First-principles data

r2SCAN+U predicts that Fe₃InRh₂O₉ (space group R-3c, rhombohedral) has a calculated least direct gap of 1.19 eV. r2SCAN+U predicts that TiV₂O₆ (space group P4₂/mnm, tetragonal) has a calculated least direct gap of 0.78 eV. r²SCAN gives La₃AuO₆ (space group P-1, triclinic) (NM calculation) a calculated least direct gap of 2.74 eV. HSE gives AgMn₂AlTe₄ (space group I-4, tetragonal) a calculated least direct gap of 2.39 eV and a calculated band gap with spin-orbit coupling of 2.22 eV. HSE predicts that Cd₃IrO₆ (space group P2₁/c, monoclinic) has a calculated least direct gap of 1.53 eV. r2SCAN+rVV10 predicts that Ga2MoSe6 (space group P1) has a calculated least direct gap of 0.60 eV. DFT-LDA gives β-Ca2SiO4 (space group P21/c) a calculated least direct gap of 5.13 eV. r2SCAN+rVV10 predicts that AgBiRuO4 (space group Pnma) has a calculated least direct gap of 0.42 eV. HSE gives TlCuFe₂Se₂S₂ (space group Ccc2, orthorhombic) a calculated least direct gap of 1.95 eV and a calculated band gap with spin-orbit coupling of 1.74 eV. HSE gives Cs₂MgGe₄ (space group Imm2, orthorhombic) a calculated least direct gap of 2.19 eV and a calculated band gap with spin-orbit coupling of 1.73 eV. r²SCAN gives Y₄CoSi₂ (space group Pnma, orthorhombic) a calculated least direct gap of 0.07 eV. r²SCAN predicts that PdGeO₄ (space group I4₁md, tetragonal) has a calculated least direct gap of 0.83 eV. r2SCAN+U predicts that CuZnV₂O₆ (space group C2, monoclinic) has a calculated least direct gap of 0.53 eV. r2SCAN+U gives Sr₄NiO₅ (space group Pmmm, orthorhombic) a calculated least direct gap of 1.09 eV. HSE gives InVO₄ (space group I4₁/a, tetragonal) a calculated least direct gap of 3.27 eV. HSE gives AcBiOF₄ (space group P3m1, trigonal) a calculated least direct gap of 6.70 eV. HSE predicts that Li₃WO₄(OH) (space group P-1, triclinic) has a calculated least direct gap of 5.39 eV and a calculated band gap with spin-orbit coupling of 5.27 eV. r²SCAN predicts that ScGa₃N₄ (space group Pmn2₁, orthorhombic) (NM calculation) has a calculated least direct gap of 1.51 eV. HSE gives monoclinic HfO₂ (space group P2₁/c, monoclinic) a calculated least direct gap of 5.77 eV and a calculated band gap with spin-orbit coupling of 5.69 eV. When HfO2 (P21/c) is measured, the smallest direct gap is 5.61 eV (monoclinic, powder, 300 K, diffuse reflectance) and the band gap is 5.8 eV (monoclinic). HSE predicts that Cu2CdSiS4 (space group I-42m) has a calculated least direct gap of 2.36 eV. As measured, Cu2CdSiS4 (orthorhombic, Pmn21) has a band gap of 2.45 eV. HSE gives Bi₂Zn₂Mn₃In₄Te₈ (space group Pmm2, orthorhombic) a calculated least direct gap of 0.75 eV. HSE gives α-CuInSe₂ a calculated least direct gap of 0.78 eV and a calculated band gap with spin-orbit coupling of 0.69 eV. Measurements on it find a band gap of 1.02 eV (chalcopyrite, approximate) and a band gap of 1.02 eV (chalcopyrite). HSE predicts that tungstenite (WS₂) (space group P6₃/mmc, hexagonal) has a calculated least direct gap of 2.24 eV. Experimentally, it has a smallest direct gap of 1.97 eV (spectroscopic ellipsometry). r²SCAN predicts that SrCuS₂O₆ (space group P-1, triclinic) has a calculated least direct gap of 0.61 eV. r2SCAN+rVV10 gives Tm₂GeTe₄ (space group P2/c, monoclinic) (remark: 4f levels left out) a calculated least direct gap of 1.33 eV. r2SCAN+rVV10 gives Zn₄SnP₄ (space group P4₂/nmc, tetragonal) (NM calculation) a calculated least direct gap of 0.82 eV. r2SCAN+rVV10 predicts that In₂CrTe₆ (space group C2/c, monoclinic) has a calculated least direct gap of 0.44 eV. HSE gives CuPd₂F₆ (space group P2₁/c, monoclinic) a calculated least direct gap of 3.48 eV. r²SCAN predicts that Sr₂VO₄F (space group P2₁/c, monoclinic) has a calculated least direct gap of 4.32 eV. HSE gives Ge₂O(BO₃)₂ (space group C2, monoclinic) a calculated least direct gap of 6.52 eV. r2SCAN+U+rVV10 predicts that Fe3Sb2O4Br4 (space group Cmce) has a calculated least direct gap of 2.36 eV. r2SCAN+U predicts that CoFe₃In₃O₁₀ (space group R3m, rhombohedral) has a calculated least direct gap of 1.39 eV.